crystal & symmetry & case & theory & remark & result & lab value \\
\hline
Zr$_2$Ir$_6$B & Fm-3m, No. 225 & (111) facet & RPA, on RPBE's structures & - & ΔE$_{ads}$ of CO at the RPA level -1.58 eV & - \\
Ga$_2$SeS$_2$ & I4$_1$md, No. 109 & - & r2SCAN+rVV10 & - & formation energy per atom -0.77 eV/atom & - \\
B2 NiGa & - & (221) facet, spin-restricted & DFT (LDA) & - & workfunction 4.91 eV & - \\
ZnAlAsS & Pmn2$_1$, No. 31 & - & r2SCAN+rVV10 & - & formation energy per atom -0.78 eV/atom & - \\
Li3URh4 & P4/mmm & - & DFT (r2SCAN) & - & formation energy per atom -0.42 eV/atom & - \\
FeCoSi & Pnma & (210) surface & DFT (r2SCAN) & - & surface energy 1.83 J/m^2 & - \\
MgTi$_2$O$_2$(PO$_4$)$_2$ & P2$_1$/c, No. 14 & - & hybrid DFT (HSE06) & - & calculated band gap 5.08 eV & band gap = 3.37 eV (powder, diffuse reflectance) \\
CaBe$_8$Cd$_7$Sn$_{16}$P$_{32}$ & P-4, No. 81 & (113) facet & DFT (r2SCAN) & - & surface energy 0.85 J/m^2 & - \\
Hf$_2$NbC$_2$ & C2/c, No. 15 & (11-1) facet & DFT (r2SCAN) & - & workfunction 3.53 eV & - \\
ErAgPb & P-62m & (21-31) surface & DFT (r2SCAN) & - & surface energy 1.03 J/m^2 & - \\
ordered LiTe$_{0.5}$S$_{1.5}$ & P2$_1$/c, No. 14 & - & DFT (r2SCAN) & - & ε$_∞$ (r2SCAN) 7.47 & - \\
ScV$_2$O$_4$ & I4$_1$/amd, No. 141 & - & DFT (r2SCAN) & - & largest atomic magnetic moment 1.80 μB; net magnetization 0.00 T; unsigned degree of spin polarisation at E$_F$ 0.00 %; energy by which FM order is favored over the best competing order -115 meV per magnetic atom & - \\
Co$_5$Al$_6$ & P-3m1, No. 164 & - & DFT (r2SCAN) & - & formation energy per atom -0.45 eV/atom & - \\
BeGeAsP & I2$_1$2$_1$2$_1$, No. 24 & - & hybrid DFT (HSE06) & - & net magnetization 0.00 Bohr magnetons per atom & - \\
Bi$_2$Te$_3$ & C2/m, No. 12 & Ca$_\text{i}$ & the study of a defect (r2SCAN+rVV10, against HSE06's band edges) & - & defect formation enthalpy at mid-gap E$_F$ under the growth conditions most favourable to the defect 1.28 eV; energy to form the interstitial from its elemental reservoir at a mid-gap Fermi level -2.70 eV & - \\
La$_2$AgIn$_8$ & P4/mmm, No. 123 & Cl$_\text{i}$ & DFT (r2SCAN) & with one In atom pushed out of its site & ΔV on adding one Cl atom 20.6 Å3 & - \\